Sn₄S₂OSe₃Te₂ in Pm / DFT (LDA) / theoretical band gap 0.00 eV
Mn₂CoPt₂Cu₃ intermetallic in Amm2 / DFT-PBEsol / theoretical band gap 0.00 eV
lead arsenide (PbAs) in P6₃/mmc / r2SCAN+rVV10 / theoretical band gap 0.00 eV
tungsten gallium carbide (W₃GaC₂) in P6₃/mmc, biaxially strained by -2.4% in the (0001) plane / DFT-r2SCAN / theoretical band gap 0.00 eV
ScInSi₂O₇ in Imma / HSE12s / theoretical band gap 4.96 eV
HfTiS₃Se in Pm / r2SCAN+D3(BJ) / theoretical band gap 0.32 eV
Fe₇Ni intermetallic in Pmmm / DFT-r2SCAN / theoretical band gap 0.00 eV
ZnAuAlTe4 in I-4 / DFT-PBEsol / theoretical band gap 0.00 eV
C4H5ClN2O4 in P21/c, at 1.5 GPa / DFT (LDA) / theoretical band gap 2.87 eV
Rb₂SiSb₂ in Ibam, biaxially strained by +0.5% in the (010) plane / DD-r2SCANH / theoretical band gap 1.55 eV
MgTe in F-43m, -1.5% uniaxial strain along [111] / TASK / theoretical band gap 4.25 eV [experimental value: unstrained MgTe (F-43m): band gap 3.6 eV]
zinc gallium hafnium oxide (ZnGa₂HfO₆) in P6̄m2 / r2SCAN+rVV10 / theoretical band gap 0.00 eV
Ba₃In₂As₂P₂ in Cm, (001)-plane biaxial strain: +1.5%, cell clamped out of plane / GW (G₀W₀@r2SCAN) / theoretical band gap 0.75 eV
thallium lead chloride (TlPbCl₃) in Pnma, lattice parameters set to TlPbBr₃ values / evGW0@PBEsol (remark: doubtful: a control may not isolate what it is meant to, or may not be quite as described) / theoretical band gap 4.68 eV
YPt₅ intermetallic in Cm / DFT-PBEsol / theoretical band gap 0.00 eV
W₂Mo₂S₅Te₃ in P3m1, -2.4% axial strain along [112̄0] at fixed cross-section / PBE0-1/3 / theoretical band gap 1.73 eV
Cu₂Al₃ intermetallic in P3̄m1, ε_[11̄00] = +0.8%, uniaxial / vdW-DF-cx / theoretical band gap 0.00 eV
Pb₄Cu₄TeSSe₄ in P1̄ / DFT-r2SCAN (remark: doubtful: the gap is so narrow that the bands may be crossed or inverted) / theoretical band gap 0.11 eV
NaMg₂AlSeS₃ in Cm, biaxially strained by -2% in the (010) plane / DFT-HSE06 / theoretical band gap 4.19 eV
Hf₄AgIn₃ intermetallic in I4/mmm / vdW-DF-cx / theoretical band gap 0.00 eV
barium cadmium nitride (Ba₂CdN₂) in I4/mmm, ε_[110] = +0.5%, uniaxial / HSE06@PBE / theoretical band gap 1.12 eV
stibivanite (Sb₂VO₅) in C2/c, ferromagnetic configuration / DFT-HSE06 / theoretical band gap 3.43 eV
titanium indium nitride (Ti₂InN) in P6₃/mmc / DFT-HSE06 / theoretical band gap 0.00 eV [experimental value: band gap 0 eV (Cr2AlC type, a metal, no gap)]
In₂Ga₂Se₃S in Fmm2 / mBEEF (remark: doubtful: the gap is so narrow that the bands may be crossed or inverted) / theoretical band gap 0.07 eV
cubic BaFeO₃, ε_[111] = -1.2%, uniaxial / DFT-HSE06 / theoretical band gap 0.00 eV
C₂H₂Cl₄ in P2₁/c, 1.5 GPa / evGW0@r2SCAN / theoretical band gap 8.56 eV
calcium gallium oxide (Ca₂Ga₂O₅) in Ima2, biaxially strained by +1% in the (001) plane / DFT-PBEsol / theoretical band gap 2.12 eV
Pb₂STe in Fddd, ordered I4̄m2 structure / WC / theoretical band gap 0.25 eV
Zr5Au3 in P4/mmm / rev-vdW-DF2 / theoretical band gap 0.00 eV
La4Ti3O12 in R-3, at 6 GPa / DFT-HSE06 / theoretical band gap 4.62 eV [experimental value: La4Ti3O12 (R-3) at ambient pressure: band gap 3.95 eV (powder, diffuse reflectance onset)]
cesium potassium arsenide (CsK₅As₂) in P3m1 / DFT-HSE06 / theoretical band gap 0.59 eV
C₂H₃P in Cmc2₁, lattice parameters set to C₂H₃As values / vdW-DF-cx / theoretical band gap 3.30 eV